Calculated properties

| Compound | Symmetry | System | Method | Remark | Result | experimental value |
|---|---|---|---|---|---|---|
| Cr3Si-type Nb3Si | - | Pd substituting for Si, 1-in-8 replacement | HSE06 | - | substitution energy 0.87 eV | - |
| Au6AgSn8 intermetallic | R-3, rhombohedral | (10-11) surface plane, thickness t = 13.1 Å | rev-vdW-DF2 | - | work function 4.45 eV | - |
| La7Bi3N2 | Cmmm | (010) surface, 12.7 Å film | PBEsol | - | density of states within about 0.2 eV of the Fermi level 0.818 states/eV per atom | - |
| HfTaW2Si2 (hafnium tantalum tungsten silicide) | Fmm2, orthorhombic | neutral Ta antisite on the W site, 36-atom supercell | r²SCAN | - | density of states within about 0.4 eV of the Fermi level 0.611 states/eV per atom | - |
| In2Al3P4Sb | R3m | (11-20) surface, 8.2 Å film | HSE06 | - | surface energy 0.67 J/m² | - |
| FeAs4 (iron arsenide) | C2/m, monoclinic | (110) surface plane, thickness t = 10.5 Å | OFR2 | - | work function 4.78 eV | - |
| Fe2Co2Ni intermetallic | I4mm, tetragonal | - | r²SCAN | - | magnetic moment 1.99 μB per atom | - |
| CaLu2O4 (calcium lutetium oxide) | Cmcm, orthorhombic | Ag substituting for Ca, 1-in-4 replacement | r²SCAN+rVV10 | - | net spin moment of the cell 1 μB; largest spin moment on one atom 0.355 μB | - |
| Ag2AlTeSe4 | P1, triclinic | Ge substituting for Al, 1-in-4 replacement | HSE06 | - | substitution energy 1.07 eV | - |
| Ti2In5 intermetallic | - | (100)-cut slab, thickness ≈ 10 Å, Cd substituted for the outermost In | HSE12s | - | magnetic moment 0.45 μB per atom | - |
| GeSbTe3 | P21/m, monoclinic | freestanding sheet, layer count 2 | r²SCAN+rVV10 | - | mean distance to the nearest neighbour 2.867 Å; height between the outermost atoms 17.73 Å; mean spacing of the layers 10.41 Å | - |
| TeSeO4 | Pmc21, orthorhombic | - | LAK | doubtful: it includes the strain energy of another functional's geometry | energy of mixing from SeO2 and TeO2 in the Pmc21 structure -6.678 meV/atom | - |
| La2Zn3GaGe4 (lanthanum zinc gallium germanide) | C222, orthorhombic | Ba substituting for La, 1-in-6 replacement | PBEsol | - | substitution energy 0.15 eV | - |
| Fe4Co2Pt5Ni5 intermetallic | Amm2, orthorhombic | Ga substituting for Pt (next to 2 Co, 4 Fe, 2 Ni and 4 Pt), 1-in-10 replacement | PBEsol | - | substitution energy -0.58 eV | - |
| TaNiAgAl intermetallic | F-43m, cubic | Co substituting for Ni, 1-in-8 replacement | PBEsol | - | substitution energy -0.03 eV | - |
| Sr2NiO3Cl | - | (100)-cut slab, thickness ≈ 8 Å, V substituted for the outermost Ni | HSE12 | - | magnetic moment 0.21 μB per atom | - |
| SrB2S4 | Cc, monoclinic | N substituting for S (site 2 of 4), 1-in-24 replacement | PBEsol | doubtful: the result may have an error that comes from the set-up or the analysis | largest spin moment on one atom 0.260 μB | - |
| Ca2BiAs (calcium bismuth arsenide) | P4/mmm, tetragonal | (110) surface plane, thickness t = 5.0 Å | HLE17 | doubtful | density of states within about 0.2 eV of the Fermi level 0.404 states/eV per atom | - |
| NiSe | R-3m | sheet, 4 layers | r²SCAN+D3(BJ) | - | cleavage energy 0.58 J/m² | - |
| YNiAlGa | Cmc21 | - | HSE06 | - | volume 17.4 Å³ per atom | - |
| wurtzite boron arsenide | P63mc, hexagonal | - | PET-MAD-S 1.6 (machine-learned potential) | - | volume 13.7 Å³ per atom | BAs (F-43m): volume = 13.63 Å³/atom (diffraction) |
| ordered Rb0.5Na0.5MgBi | P4mm, tetragonal | neutral Mg vacancy, 24-atom supercell | DD-r²SCANH | doubtful: the moment doesn't fit the electron count, so bands are partly filled on this k-mesh | theoretical gap between filled and empty levels 0.000 eV; net spin moment of the cell 1 μB; largest spin moment on one atom 0.220 μB | - |
| MgIrZn2 intermetallic | I4/mmm, tetragonal | Pt substituting for Ir, 1-in-9 replacement | PET-OMat-S (machine-learned potential) | - | substitution energy -0.90 eV | - |
| MoAl4 intermetallic | Cm, monoclinic | Sn substituting for Al (site 6 of 7), 1-in-24 replacement | GAM | doubtful: this method may have relaxed the cell to another structure than the given one | density of states within about 0.4 eV of the Fermi level 0.342 states/eV per atom | - |
| LaCr2P2 (lanthanum chromium phosphide) | I4/mmm, tetragonal | - | HSE03 | - | theoretical band gap 0.00 eV | - |
| Ta2Mo2CN(11-20) surface | P-3m1, trigonal | thickness t = 9.3 Å | optB88-vdW | - | work function 3.99 eV | - |
| ordered CuInSe1.5S0.5 | C2, monoclinic | - | PBEsol | - | volume 23.2 Å³ per atom | - |
| InAl2As3 (indium aluminum arsenide) | P3m1, trigonal | neutral Al vacancy (site 4 of 4), 36-atom supercell | r²SCAN | - | mean outward shift of the defect site's first shell of neighbours -0.570 Å; largest shift of a host atom 2.146 Å | - |
| Ta3NbV2N3 | P1 | - | r²SCAN | - | density of states within about 0.4 eV of the Fermi level 0.472 states/eV per atom; energy of mixing from TaNbN and TaVN in the Cm structure 14.80 meV/atom | - |
| Ba3GeO | Pnma | (100) surface, 15.1 Å film | sX-LDA | doubtful: the gap is so narrow that the bands may be crossed or inverted | theoretical band gap 0.10 eV | Ba3GeO (Pnma): optical gap = 0.58 eV (at an unstated temperature, by diffuse reflectance, on a polycrystal) |
| UPt | Cmcm | (001) surface, 7.9 Å film | PBEsol+SOC | - | magnetic moment 0.58 μB per atom | - |
| Gd2O3 | C2/m | - | PBEsol | - | volume 13.9 Å³ per atom | Gd2O3 (Ia-3): volume = 15.70 Å³/atom (diffraction) |